Crystal & Space group & Case & Functional & Remark & Result & experimental value \\
\hline
diaspore (aluminum oxide hydroxide) & - & - & B3LYP & - & atomic volume 7.5 A^3/atom & volume 7.37 Å³/atom (diffraction) \\
Cu3Au-type PdCu$_{3}$ & - & - & r²SCANh & - & heat of formation -0.12 eV per atom & - \\
monoclinic RbInS$_{2}$ & No. 15 & - & r²SCAN+D3 & - & lattice parameter along the a axis 11.088 Å; unit-cell parameter b 11.088 Å; lattice parameter c 15.597 Å; angle between the a and c axes 100.27 deg & a = 11.065, b = 11.064, c = 15.58 Å (single crystal, 153 K, single-crystal X-ray diffraction, on the paper's own axes) \\
Heusler Pd$_{2}$HfAl & No. 225 & - & r²SCAN+rVV10 & - & heat of formation -0.83 eV per atom & - \\
double perovskite Ba2CoWO6 & - & - & HSE06+D3 & in its own antiferromagnetic order & net magnetic moment μ 0.00 μB per atom & saturation moment per atom 0.21 μB (in a saturating field, 1.6 K, pulsed-field magnetization) \\
calcite-type vanadium(III) borate & No. 167 & - & PBEsol & - & V spin magnetic moment m$_{s}$ 1.55 μB & - \\
monoclinic zinc diarsenide & - & - & r²SCAN+rVV10 & - & lattice parameter along the a axis 9.239 Å; unit-cell parameter b 7.650 Å; lattice parameter c 7.976 Å; angle between the a and c axes 102.47 deg & a = 9.287, b = 7.691, c = 8.01 Å (X-ray diffraction, on the paper's own axes) \\
chalcopyrite AgAlS2 & I-42d & on the r2SCAN structure & LAK & - & computed band gap 2.94 eV & band gap 3.13 eV (chalcopyrite) \\
cubic zinc chromite & No. 227 & - & vdW-DF3-opt2 & without LO-TO splitting & ω$_{max}$(Γ) 664 1/cm & highest zone-centre phonon 688 cm⁻¹ (cubic spinel, single crystal, 300 K, Raman scattering) \\
A15 vanadium-gallium & - & - & r²SCANh & - & V spin magnetic moment m$_{s}$ 1.64 μB & - \\
UO & Fm-3m & - & r²SCAN & - & U spin magnetic moment m$_{s}$ 1.69 μB & - \\
cubic strontium titanium oxide & - & - & revPBE & - & aggregate shear modulus 104 GPa; polycrystalline Young's modulus E 256 GPa; Poisson's ratio (polycrystalline average) 0.234; C11 292 GPa; C12 93.9 GPa; C13 93.9 GPa & shear modulus 115 GPa, Young's modulus 285 GPa, Poisson's ratio 0.24, C11 315.6 GPa (single crystal, 300 K), C12 104 GPa (cubic perovskite, resonant ultrasound spectroscopy) \\